When orthorhombic intermetallic CrRh in Pmma is calculated with WC (remark: doubtful: it includes the strain energy of another functional's geometry), the energy of formation is -0.1 eV per atom.

We ran SCAN on PdGeTe3 in C2/m (remark: doubtful: it includes the strain energy of another functional's geometry) and found that its energy of formation is -0.2 eV per atom.

When Ir4CoAl5 in P4/mmm (+2.4% biaxial strain in the (001) plane) is calculated with r²SCAN (remark: doubtful: two programs disagree under PBEsol), the energy relative to the unstrained cell is 19.85 meV/atom.

When tetragonal tungsten iron boride (W2FeB2) in P4/mbm (uniaxially strained by +1% along [001]) is calculated with PBEsol+SOC, the density of states within about 0.2 eV of the Fermi level is 0.510 states/eV per atom, the largest spin moment on one atom is 1.500 μB and the largest orbital moment on one atom, in size is 0.104 μB.

When A15 V3Pt in Pm-3n (uniaxially strained by -2% along [111]) is calculated with r²SCAN, the volume is 14 Å³ per atom. Experiment gives unstrained V3Pt (Pm-3n) a volume of 13.95 Å³/atom (diffraction).

We ran AM05+U on monoclinic lead vanadium oxide (PbVO3) in P21/m and found that its net moment is 0.2 μB per atom.

We ran PBEsol on In5N3PAs in R3m and found that its energy of formation is 0.1 eV per atom.

We ran HLE17 on trigonal Pb5SnS5Se in P3m1 and found that its computed band gap is 1.0 eV.

We ran r²SCAN on tetragonal Sc5P4S in I4/mmm (external pressure of 6 GPa) and found that its density of states within about 0.2 eV of the Fermi level is 0.184 states/eV per atom.

We ran HSE06 on orthorhombic intermetallic ZrZnInAl in Pmmm and found that its energy of formation is -0.4 eV per atom.

We ran SevenNet-l3i5 (machine-learned potential) on trigonal tantalum nickel phosphide (TaNi2P2) in P-3m1 and found that its volume is 14 Å³ per atom.

We ran HSE06 on monoclinic manganese arsenide (Mn4As3) in C2/m (remark: not the ground state) and found that its computed band gap is 0.0 eV.

When monoclinic Cd5Be3S7Te in Cm (-3% strain along [010], no Poisson relaxation) is calculated with PBEsol, the hole mass (harmonic mean over directions) is 0.510 m_e, the energy relative to the unstrained cell is 6.398 meV/atom and the uniaxial stress, positive in tension is -3.024 GPa.

When monoclinic C12H20CoN2O12 in C2/m (external pressure of 1.5 GPa) is calculated with rVV10, the lattice constant a is 11.44 Å, the lattice constant b is 9.586 Å, the lattice constant c is 7.382 Å, the density is 1.819 g/cm³, the mean distance to the nearest neighbour is 1.127 Å and the shortest distance from C to its first shell of neighbours is 1.085 Å.

When rhombohedral Mn6Te5S in R3 (uniaxially strained by +1.6% along [11-20]) is calculated with HSE06, the net moment is 0.0 μB per atom.

When InBP2 in P3m1 (+0.75% biaxial strain in the (0001) plane) is calculated with PBEsol, the volume is 18 Å³ per atom.